DFT results

PbSb2O6-type SrSb2O6 [No. 162], O_i⁰, 27-atom cell / HSE06@PBE / calculated widest gap near the Fermi level 3.764 eV / calculated gap between filled and empty levels 3.764 eV; vs lab value: undoped SrSb2O6 (P-31m): band gap = 5.0 eV (powder, optical)
rhombohedral Al2AsSb [No. 160], Al_As⁰, 28-atom cell / PBEsol0 (remark: doubtful) / calculated widest gap near the Fermi level 0.779 eV / net spin moment of the cell 2 μB
NaO3Cl [P-1], Br substituting for Cl, 1 in 6 / PBEsol / calculated widest gap near the Fermi level 4.389 eV / calculated gap between filled and empty levels 4.389 eV
trigonal TiHf2S6 [No. 164], In_Hf, 12.5% In / r2SCAN / calculated widest gap near the Fermi level 0.428 eV / calculated gap between filled and empty levels 0.000 eV
rhombohedral NbTaLi2O6 [No. 146] / PBEsol / calculated widest gap near the Fermi level 3.480 eV / calculated gap between filled and empty levels 3.480 eV
Suzuki phase MnNa6Cl8, Mg_Na, 16.7% Mg / PBE (remark: doubtful: the moment doesn't fit the electron count, so bands are partly filled on this k-mesh) / calculated widest gap near the Fermi level 1.942 eV / calculated gap between filled and empty levels 0.000 eV
orthorhombic Al2InN3 [No. 36] / HSE06@PBE / calculated widest gap near the Fermi level 3.323 eV / calculated gap between filled and empty levels 3.323 eV
rhombohedral Al2O3 [No. 148], Ge_Al (site 2 of 3), 6.25% Ge / PBE / calculated widest gap near the Fermi level 3.172 eV / calculated gap between filled and empty levels 0.200 eV; vs lab value: undoped Al2O3 (α (sapphire), R-3c): band gap = 8.8 eV
tetragonal Cd2SSe [No. 115], S_Se⁰, under +1.5% of biaxial strain in the (001) plane, 32-atom cell / HSE06@PBE / calculated widest gap near the Fermi level 1.605 eV / calculated gap between filled and empty levels 1.605 eV
rutile MgF2, S_F, under +1.5% of biaxial strain in the (001) plane, 1 in 16 / RPBE / calculated widest gap near the Fermi level 3.759 eV / calculated gap between filled and empty levels 1.140 eV; vs lab value: undoped MgF2 (P42/mnm): band gap = 12.4 eV (reflectance)
BiSb3SeTe5 [Cm] / HSE06+D3(BJ)-ATM / calculated widest gap near the Fermi level 0.362 eV / calculated gap between filled and empty levels 0.362 eV
WMoSe3Te [P3m1] / HSE06@PBE / calculated widest gap near the Fermi level 1.032 eV / calculated gap between filled and empty levels 1.032 eV
trigonal AlSrGeH [No. 156] / r2SCAN / calculated widest gap near the Fermi level 1.027 eV / calculated gap between filled and empty levels 1.027 eV
CdZnSSe [Pmc21] / HSE06@PBE / calculated widest gap near the Fermi level 1.989 eV / calculated gap between filled and empty levels 1.989 eV; vs lab value: Cd0.5Zn0.5S0.5Se0.5 (wurtzite, P63mc): band gap = 2.43 eV (film, 300 K, optical transmission)
CGeSi14 [P-4m2], neutral O interstitial, 32-atom cell / SCAN / calculated widest gap near the Fermi level 0.511 eV / calculated gap between filled and empty levels 0.511 eV
hexagonal CaKCO3F [No. 187], Ca_i⁰, 28-atom cell / PBEsol / calculated widest gap near the Fermi level 2.496 eV / calculated gap between filled and empty levels 1.586 eV